[r2SCAN] LaCoAl6 [P4/mmm]: absorption of a small sphere in water (400 to 700 nm) = 13 μm²/μm³, absorption of a small sphere in water (700 to 1350 nm) = 5.7 μm²/μm³
[r2SCAN+rVV10] orthorhombic Sb [Pmma, No. 51]: volume = 29.8 Å³ per atom [experiment: Sb (R-3m): volume 30.21 Å³/atom (299 K, diffraction)]
[r2SCAN+rVV10] C10H10Br2O6 [Cc]: energy above hull = 264 meV/atom, cohesive energy = 4.72 eV/atom, density = 2.12 g/cm³
[r2SCAN+U] triclinic AlTi2VO6 [P1, No. 1]: elastic constant (C24) = -13.6 GPa, elastic constant (C25) = -18.7 GPa, elastic constant (C26) = -2.3 GPa, elastic constant (C34) = 3.5 GPa, elastic constant (C35) = -4.5 GPa, elastic constant (C36) = -0.8 GPa
[r2SCAN] cubic Fe3Ge [Fm-3m, No. 225]: nearest neighbours (Fe–Fe) = 2.49 Å, nearest neighbours (Fe–Ge) = 2.49 Å
[r2SCAN] Sc2In3 [P4/m]: electrons per atom (filled shells, Sc 3d) = 1.9, band centre from the Fermi level (filled shells, Sc 3d) = -1.45 eV, electrons per atom (filled shells, In 5s) = 1.1, band centre from the Fermi level (filled shells, In 5s) = -5.70 eV, electrons per atom (filled shells, In 5p) = 2.3, band centre from the Fermi level (filled shells, In 5p) = -2.85 eV
[r2SCAN] LaCo4Ga8 [I4/mmm]: mean Bader basin volume (La) = 20.2 Å³, mean Bader basin volume (Co) = 13.2 Å³, mean Bader basin volume (Ga) = 15.2 Å³
[r2SCAN+rVV10] orthorhombic CaCuScTe3 [Pnma, No. 62]: electrons per atom (filled shells, Cu 3d) = 9.8, band centre from the valence band top (filled shells, Cu 3d) = -2.62 eV, electrons per atom (filled shells, Sc 3d) = 1.7, band centre from the valence band top (filled shells, Sc 3d) = -2.74 eV, electrons per atom (filled shells, Te 5s) = 1.8, band centre from the valence band top (filled shells, Te 5s) = -11.38 eV
[r2SCAN+U shifted to the HSE06 gap] orthorhombic CmVO3 [Pnma, No. 62]: calculated onset above band gap = 0.03 eV, onset of direct absorption at 10 per μm = 2.97 eV, direct absorption at 589 nm = 0.00 per μm, efficiency of an ideal solar cell 0.5 μm thick by direct absorption = 16.7 %
[r2SCAN] rhombohedral TlSr2AtO6 [R3, No. 146]: energy of formation = -1.66 eV per atom
[r2SCAN] HfTi3Bi2As2 [P3m1]: field gradient Vzz (Hf) = -3.16 ×10²¹ V/m², field gradient's asymmetry (Hf) = 0.00, quadrupole coupling size (Hf) = 258 MHz, highest NQR line (Hf) = 55.3 MHz
[r2SCAN] tetragonal Pt3Zn [I4/mmm, No. 139]: nearest neighbours (Pt–Zn) = 2.73 Å, nearest neighbours (Pt–Pt) = 2.74 Å